First-principles data

compound & space group & system & lab value & method & remark & result \\
\hline
lambda-Ta$_2$O$_5$ & #55 & - & Ta2O5 (β): formation enthalpy = -489 kcal/mol, or -3.029 eV/atom (powder, 298.15 K, combustion bomb calorimetry) & HSE06 & - & ΔH$_f$ -2.92 eV per atom \\
NiKPO$_4$ & #33 & - & volume = 14.12 Å³/atom (diffraction) & r2SCAN+U & - & mean atomic volume 14.0 Å³ per atom \\
WTa$_{27}$ZnSi$_8$N$_{40}$ & #160 & - & - & r2SCAN & - & magnetic moment 0.00 μB per atom \\
Mn$_3$Si$_5$ & #118 & - & - & r2SCAN & - & magnetic moment 0.12 μB per atom \\
Ti$_3$CrO$_8$ & #65 & - & - & HSE06 & - & max. atomic moment 1.70 μB; magnetic polarization J 0.00 T; energy by which FM order is favored over the best competing order -2 meV per magnetic atom \\
Ti$_4$BaO$_3$N$_3$ & #139 & - & - & r2SCAN & - & ΔH$_f$ -2.55 eV per atom \\
Co$_2$MnTa & #225 & - & - & r2SCAN & - & mean atomic volume 13.1 Å³ per atom \\
GaCo$_4$Fe$_3$ & #123 & isolated Cu solute atom & - & r2SCAN & - & solution enthalpy ΔH$_{sol}$ of copper 0.63 eV; dissolution energy of copper at saturation 0.67 eV; ΔV$_{rel}$(Cu) 1.8 Å3; heat of solution at saturation minus that from the element 0.04 eV \\
Sr2AlO3I & P4/nmm & (001) surface & - & r2SCAN+rVV10 & - & ionization potential (semilocal DFT) 6.33 eV; χ (semilocal DFT) 2.91 eV \\
SnLa$_3$O$_6$ & #148 & - & - & HSE06 & - & calculated band gap 3.31 eV \\
HgTi$_4$Hf$_2$C$_4$Cl$_3$ & #164 & - & - & PBEsol & - & bulk modulus B$_0$ 71 GPa \\
ZnCd$_2$MgS$_4$ & #7 & - & - & HSE06 & - & calculated E$_g$ (direct) 3.00 eV; calculated electronic band gap E$_g$ with SOC included 2.98 eV \\
Co$_3$HfB$_2$ (10-11) & #191 & NSP calculation & - & r2SCAN & - & work function φ 4.67 eV \\
MoWO$_6$ & #14 & - & - & r2SCAN+U & - & bulk modulus B$_0$ 39 GPa \\
Rh$_2$Y (11-22) & #194 & - & - & r2SCAN & - & surface energy σ 1.85 J/m2 \\
PdFe & #12 & - & - & r2SCAN & - & bulk modulus B$_0$ 177 GPa \\
Au$_2$SrO$_4$ & #88 & - & - & r2SCAN & - & energy gain upon hole self-trapping 0.07 eV; hole polaron level above the VBM 0.42 eV \\
defect chalcopyrite Al$_2$CdS$_4$ & #82 & - & band gap = 3.94 eV (single crystal, 85 K, transmittance and reflectance), band gap = 4.2 eV (tetragonal, approximate) & HSE06 & - & calculated E$_g$ (direct) 4.09 eV; calculated electronic band gap E$_g$ with SOC included 4.03 eV \\
Rh$_2$Er$_3$Ge$_3$ (010) & #63 & - & - & RPBE & - & DFT-RPBE adsorption energy E$_{ad}$ of molecularly adsorbed N$_2$ -0.30 eV \\
VSbO$_5$ (100) & #14 & - & - & r2SCAN+U+rVV10 & - & surface energy σ 0.50 J/m2 \\
Ni$_4$ScY$_2$La & #25 & - & - & r2SCAN & - & mean atomic volume 19.8 Å³ per atom \\
HfCs$_2$I$_4$Br$_2$ (101) & #136 & - & - & r2SCAN+rVV10 & about 0.4 eV more on a face of like energy & χ (semilocal DFT) 3.23 eV; ionization potential (semilocal DFT) 5.90 eV \\
Ge$_2$SiSe$_4$Br$_4$ & #16 & - & - & a learned potential, harmonic, on a structure that the potential relaxed and DFT didn't & - & wavenumber of the lowest-lying q = 0 optical phonon computed with an ML potential (negative for an unstable mode) 24 1/cm; highest Γ-point phonon frequency without LO-TO splitting (machine-learning potential) 488 1/cm; lowest cell-doubling zone-boundary phonon frequency (MLIP, imaginary modes shown as negative) -14 1/cm; wavenumber of the largest imaginary mode from a machine-learned force field (written as negative, 0 if absent) -14 1/cm; maximum phonon frequency (machine-learning potential) 507 1/cm \\
FeNi$_{19}$O$_{20}$ & #12 & neutral nickel vacancy, Ni-rich regime & - & r2SCAN+U & - & ΔE$_f$ 0.65 eV \\